BaHo2CuO5 (Pnma): calculated and measured properties

Volume: calculated: revPBE 14.19 Å³/atom; r2SCAN+D3 13.31 Å³/atom; PBE0 13.46 Å³/atom; r2SCAN0 13.28 Å³/atom; revPBE+D3 13.53 Å³/atom; DFT-r2SCAN 13.46 Å³/atom; r2SCAN+D4 13.36 Å³/atom; B3LYP 13.97 Å³/atom; DFT-HSE06 13.46 Å³/atom; RPBE 14.33 Å³/atom; DFT (LDA) 12.77 Å³/atom; DFT-PBE 13.84 Å³/atom; PBE+D3 13.5 Å³/atom; DFT-PBEsol 13.21 Å³/atom | measured: 13.67 Å³/atom (diffraction)
Static dielectric constant: calculated: RPBE 24.8; DFT (LDA) 21; BLYP 24.1; r2SCAN, with PBEsol+U's ε∞ 18.1 | measured: 15.3 (at 10.48 GHz)